{"compound": "MoNiSi", "space_group": "F-43m", "method": "PBE", "a-axis lattice constant [Å]": 5.604}
{"compound": "K₂CuTiS₄", "space_group": "P6̄m2", "system": "Se dopant on a S site (next to 3 Cu), sublattice concentration 1/16", "method": "PBEsol", "a-axis lattice constant [Å]": 4.084, "unit cell dimension c [Å]": 13.25, "avg. dopant–NN distance (3 neighbors) [Å]": 2.467, "volume change per atom [%]": 1.181}
{"compound": "Hf₂TiCN₂", "space_group": "I4/mmm", "method": "PBE", "a-axis lattice constant [Å]": 3.158, "unit cell dimension c [Å]": 13.71}
{"compound": "Ni₃RuSi₈", "space_group": "Pm3̄m", "method": "PBEsol", "a-axis lattice constant [Å]": 5.444}
{"compound": "CoNiAl₂", "space_group": "Cmcm", "method": "PBE", "a-axis lattice constant [Å]": 5.692, "length of lattice vector b [Å]": 8.178, "unit cell dimension c [Å]": 4.087, "density ρ [g/cm3]": 5.991, "mean distance to the closest neighbouring atom [Å]": 2.468, "separation of the closest pair of atoms [Å]": 2.466}
{"compound": "Ti₃NbN₄", "space_group": "R3̄m", "method": "LDA", "a-axis lattice constant [Å]": 2.974, "unit cell dimension c [Å]": 29.47, "density ρ [g/cm3]": 6.456, "mean distance to the closest neighbouring atom [Å]": 2.098, "separation of the closest pair of atoms [Å]": 2.082}
{"compound": "In2PAs", "space_group": "P1", "system": "Cd substituting for In (site 2 of 6), 1 in 12", "method": "PBE", "a-axis lattice constant [Å]": 4.279, "length of lattice vector b [Å]": 7.404, "unit cell dimension c [Å]": 11.33, "avg. dopant–NN distance (4 neighbors) [Å]": 2.607, "volume change per atom [%]": -0.523}
{"compound": "wurtzite zinc telluride", "method": "LDA", "a-axis lattice constant [Å]": 4.234, "unit cell dimension c [Å]": 6.978, "density ρ [g/cm3]": 5.915, "mean distance to the closest neighbouring atom [Å]": 2.600, "separation of the closest pair of atoms [Å]": 2.600, "experiment": "a = 4.31, c = 7.09 Å (wurtzite, 298 K); ZnTe (sphalerite, F-43m): density 5645 kg/m³"}
{"compound": "ScAlN2", "space_group": "R3m", "method": "r2SCAN", "a-axis lattice constant [Å]": 3.259, "unit cell dimension c [Å]": 16.25}
{"compound": "Ba₃N", "space_group": "P6₃/mcm", "system": "Sr dopant on a Ba site, sublattice concentration 1/18", "method": "PBE", "a-axis lattice constant [Å]": 7.666, "unit cell dimension c [Å]": 7.012, "avg. dopant–NN distance (2 neighbors) [Å]": 2.637, "volume change per atom [%]": -1.311}
{"compound": "CuPt-ordered GaAlAs2", "space_group": "R3m", "system": "Ge substituting for Al, 1 in 7", "method": "PBEsol", "a-axis lattice constant [Å]": 4.024, "unit cell dimension c [Å]": 19.66, "avg. dopant–NN distance (4 neighbors) [Å]": 2.502, "volume change per atom [%]": 0.957}
{"compound": "H₄MnO₂Cl₂", "space_group": "C2/m", "system": "S dopant on a Cl site, sublattice concentration 1/8", "method": "r2SCAN", "remark": "not the ground state", "a-axis lattice constant [Å]": 7.349, "length of lattice vector b [Å]": 8.593, "unit cell dimension c [Å]": 3.660, "avg. dopant–NN distance (2 neighbors) [Å]": 2.198, "volume change per atom [%]": -1.715}
{"compound": "CoPt₃Cu₂", "space_group": "P3m1", "system": "Ir dopant on a Pt site (next to 3 Co and 9 Pt), 8.33% Ir substitution", "method": "PBEsol", "a-axis lattice constant [Å]": 2.676, "unit cell dimension c [Å]": 12.84, "avg. dopant–NN distance (12 neighbors) [Å]": 2.680, "volume change per atom [%]": -0.390}
{"compound": "Sb2Se2Te", "space_group": "R3m", "method": "PBE+D3(BJ)", "a-axis lattice constant [Å]": 4.107, "unit cell dimension c [Å]": 28.60, "density ρ [g/cm3]": 6.309, "mean distance to the closest neighbouring atom [Å]": 2.909, "average spacing between neighboring layers [Å]": 9.534, "experiment": "a = 4.112, c = 29.495 Å (diffraction)"}
{"compound": "Zr₃CN₂", "space_group": "P1̄", "method": "PBEsol", "a-axis lattice constant [Å]": 3.248, "length of lattice vector b [Å]": 5.629, "unit cell dimension c [Å]": 8.587}
{"compound": "TiSiO₄ (titanium orthosilicate)", "space_group": "P2", "system": "Al dopant on a Ti site (site 2 of 2), sublattice concentration 1/6", "method": "PBE", "a-axis lattice constant [Å]": 5.931, "length of lattice vector b [Å]": 5.428, "unit cell dimension c [Å]": 9.347, "avg. dopant–NN distance (4 neighbors) [Å]": 1.756, "volume change per atom [%]": 0.203}
{"compound": "SrFeNO₂", "space_group": "P4/mmm", "system": "C dopant on a N site, 16.7% C substitution", "method": "PBE", "a-axis lattice constant [Å]": 4.006, "unit cell dimension c [Å]": 3.607, "avg. dopant–NN distance (2 neighbors) [Å]": 1.766, "volume change per atom [%]": 0.788}
{"compound": "Sc₃SnC", "space_group": "Pm3̄m", "method": "PBE", "a-axis lattice constant [Å]": 4.535, "density ρ [g/cm3]": 4.729, "mean distance to the closest neighbouring atom [Å]": 2.455, "average nearest-neighbor distance around Sn (CN = 12) [Å]": 3.207, "experiment": "a = 4.516 Å (cubic antiperovskite)"}
{"compound": "w-boron nitride", "space_group": "P6₃mc", "method": "PBE", "a-axis lattice constant [Å]": 2.554, "unit cell dimension c [Å]": 4.224, "experiment": "a = 2.555, c = 4.21 Å (wurtzite, 298 K)"}
{"compound": "TaNbW₂Si₈", "space_group": "Cmm2", "method": "PBEsol", "a-axis lattice constant [Å]": 4.576, "length of lattice vector b [Å]": 7.973, "unit cell dimension c [Å]": 9.136, "density ρ [g/cm3]": 8.630, "mean distance to the closest neighbouring atom [Å]": 2.630, "separation of the closest pair of atoms [Å]": 2.614}
{"compound": "Rb₂NiTe₂", "space_group": "C2/m", "system": "Bi dopant on a Te site, sublattice concentration 1/14", "method": "PBE", "a-axis lattice constant [Å]": 9.083, "length of lattice vector b [Å]": 10.93, "unit cell dimension c [Å]": 3.930, "avg. dopant–NN distance (2 neighbors) [Å]": 2.622, "volume change per atom [%]": 0.862}
{"compound": "Ag5Pb2O6", "space_group": "P-31m", "system": "Al substituting for Pb, 16.7% Al", "method": "PBE", "a-axis lattice constant [Å]": 5.937, "unit cell dimension c [Å]": 6.452, "avg. dopant–NN distance (6 neighbors) [Å]": 1.983, "volume change per atom [%]": -4.645}
{"compound": "YTaO₄ (yttrium tantalate)", "space_group": "P2₁/c", "method": "PBE", "a-axis lattice constant [Å]": 7.610, "length of lattice vector b [Å]": 5.348, "unit cell dimension c [Å]": 7.601, "density ρ [g/cm3]": 7.249, "mean distance to the closest neighbouring atom [Å]": 2.011, "cell angle beta (conventional cell) [°]": 98.59, "experiment": "YTaO4 (phase not stated): density 7.5 g/cm³ (Nb-activated phosphor)"}
{"compound": "Cs₅RbCl₆", "space_group": "P3̄m1", "method": "PBEsol", "a-axis lattice constant [Å]": 4.832, "unit cell dimension c [Å]": 23.72}
{"compound": "MgTe (magnesium telluride)", "space_group": "Cmc2₁", "system": "Bi dopant on a Te site, (101̄0)-oriented, in-plane biaxial strain of +1.5%, 1 of 16 sites doped", "method": "PBE", "a-axis lattice constant [Å]": 4.676, "length of lattice vector b [Å]": 7.847, "unit cell dimension c [Å]": 7.611, "avg. dopant–NN distance (4 neighbors) [Å]": 2.910, "volume change per atom [%]": -0.230}
{"compound": "Sn3GeO8", "space_group": "Pmmm", "system": "Al substituting for Sn (site 2 of 3), 1 in 6", "method": "r2SCAN", "a-axis lattice constant [Å]": 3.080, "length of lattice vector b [Å]": 6.519, "unit cell dimension c [Å]": 6.663, "avg. dopant–NN distance (6 neighbors) [Å]": 1.953, "volume change per atom [%]": -2.828}
{"compound": "In₃Ga₃Al₂As₈", "space_group": "P3m1", "system": "Si dopant on a Ga site (site 2 of 3), sublattice concentration 1/9", "method": "PBE", "a-axis lattice constant [Å]": 4.180, "unit cell dimension c [Å]": 27.37, "avg. dopant–NN distance (4 neighbors) [Å]": 2.475, "volume change per atom [%]": 0.029}
{"compound": "Mo₄Se₃S₅", "space_group": "Cm", "system": "Sc dopant on a Mo site (site 2 of 4), 12.5% Sc substitution", "method": "PBE+D3(BJ)", "a-axis lattice constant [Å]": 25.04, "length of lattice vector b [Å]": 3.242, "unit cell dimension c [Å]": 5.611, "avg. dopant–NN distance (6 neighbors) [Å]": 2.528, "volume change per atom [%]": 1.941}
{"compound": "alpha-TiCl3", "space_group": "R-3", "method": "r2SCAN+D3(BJ)", "a-axis lattice constant [Å]": 5.968, "unit cell dimension c [Å]": 17.45, "experiment": "a = 6.12, c = 17.5 Å (α, 298 K)"}
{"compound": "In₃PAsSb", "space_group": "Imm2", "system": "Sn dopant on a Sb site, sublattice concentration 1/5", "method": "PBEsol", "a-axis lattice constant [Å]": 4.324, "length of lattice vector b [Å]": 4.301, "unit cell dimension c [Å]": 18.90, "avg. dopant–NN distance (4 neighbors) [Å]": 2.760, "volume change per atom [%]": -0.034}
{"compound": "Sn2Pt2S3Se5", "system": "sheet", "method": "PBE", "a-axis lattice constant [Å]": 3.750, "length of lattice vector b [Å]": 12.89, "mean distance to the closest neighbouring atom [Å]": 2.515, "thickness d from the bottommost to the topmost atom [Å]": 3.300, "average nearest-neighbor distance around Sn (CN = 6) [Å]": 2.679}
{"compound": "Mo₂CoS₄", "space_group": "C2/m", "method": "PBE", "a-axis lattice constant [Å]": 12.39, "length of lattice vector b [Å]": 3.201, "unit cell dimension c [Å]": 5.921, "density ρ [g/cm3]": 5.904, "mean distance to the closest neighbouring atom [Å]": 2.332, "cell angle beta (conventional cell) [°]": 114.8, "experiment": "a = 13.091, b = 3.277, c = 5.897 Å (diffraction, on the paper's own axes)"}